Calculated properties

With HSE06, we obtain for AsBNb2 in #194 a formation energy of -0.87 eV/atom.
Calculations on Ge2Sb2SnTe6 in #160 (6 GPa) with MS-PBEl yield a density of states within about 0.4 eV of the Fermi level of 0.287 states/eV per atom.
When Li3TaO4 (alloy, Fm-3m) is measured, the band gap is 4.65 eV. Calculations on Li3TaO4 in I-42m with r2SCAN+D3(BJ) yield a calculated band gap of 5.99 eV.
Calculations on CaNPt in #131 ((110)-plane biaxial strain: +1.5%) with r²SCAN yield a strain normal to the (110) plane of -1.442 %.
Calculations on Co3Rh in #221 with HSE06 yield a formation energy of -0.23 eV/atom.
Calculations on Al3Co2 in #164 with r²SCAN yield a density of states within about 0.2 eV of the Fermi level of 0.758 states/eV per atom.
With r2SCAN+rVV10, we obtain for Sr2HgI4 in R-3m a mean electron effective mass of 0.82 m_e.
Calculations on MoN4RuTi2 in #187 with rev-vdW-DF2 (remark: doubtful: it includes the strain energy of another functional's geometry) yield a formation energy of -0.92 eV/atom.
With GGA-PBEsol, we obtain for C2Ge3Pb3 in #8 a density of states within about 0.2 eV of the Fermi level of 0.349 states/eV per atom.
With HSE06, we obtain for FeIr2Ta in #119 (remark: not the ground state) a net magnetic moment of 0.87 μB/atom.
With GFN1-xTB (tight binding), we obtain for GaAl2P3 in P3m1 (-2.4% uniaxial strain along [0001]) an energy relative to the unstrained cell of 4.567 meV/atom and a uniaxial stress, positive in tension of -2.905 GPa.
With vdW-DF3-opt1, we obtain for Al2CaNi3 in #191 (8 GPa) (remark: doubtful) a density of states within about 0.2 eV of the Fermi level of 0.377 states/eV per atom.